Calculated properties

Cs₂SrF₄ (I4/mmm), biaxially strained by -1% in the (001) plane by DFT-HSE06 → mean atomic volume 24.0 Å³ per atom
Sr2Pd3In (R-3m) by DFT-HSE06 → mean atomic volume 22.2 Å³ per atom
AgAu₂In (P4/mmm) by DFT-r2SCAN → mean atomic volume 18.5 Å³ per atom
In₄Bi₃P (P4̄3m) by DFT-PBEsol → mean atomic volume 34.4 Å³ per atom
LuZr₃Al₈ (P3m1) by N12 → mean atomic volume 17.8 Å³ per atom
ordered TlGaSTe₀.₅Se₀.₅ (Pm) by PET-MAD-S 1.6 (machine-learned potential) → mean atomic volume 26.8 Å³ per atom
ordered Sr₀.₂₅Ca₀.₇₅S (P4/mmm), uniaxial strain ∥ [110]: +1.5% by BEEF-vdW → mean atomic volume 25.2 Å³ per atom
Pd₆AgAu₃Sn₂ (Cm) by MACE-MPA-0 (machine-learned potential) → mean atomic volume 17.1 Å³ per atom
YPtSn (P6₃mc) by DFT-PBEsol → mean atomic volume 21.5 Å³ per atom
TiPtSi (F4̄3m), biaxially strained by +1% in the (110) plane by DFT (LDA) → mean atomic volume 16.5 Å³ per atom
zircon LuVO₄, biaxially strained by +0.8% in the (001) plane by DFT-PBEsol → mean atomic volume 12.8 Å³ per atom; vs experiment: unstrained LuVO4 (I41/amd): volume = 12.80 Å³/atom (298 K, diffraction)
ordered Ta₀.₅Nb₂.₅Ir (I4/mmm) by DFT (LDA) → mean atomic volume 16.4 Å³ per atom
ordered Si₀.₅Ge₀.₅O₂ (Cm) by r2SCAN+D3(BJ)-ATM → mean atomic volume 16.1 Å³ per atom
ordered Cd₀.₈Hg₀.₂Se (R3m), pressurized to 8 GPa by DFT-PBEsol → mean atomic volume 25.2 Å³ per atom
BaSeBr (Immm), uniaxial strain ∥ [010]: -4.5% by SevenNet-0 (machine-learned potential) → mean atomic volume 36.9 Å³ per atom
Ag2HfWO6 (R-3) by DFT (LDA) → mean atomic volume 11.8 Å³ per atom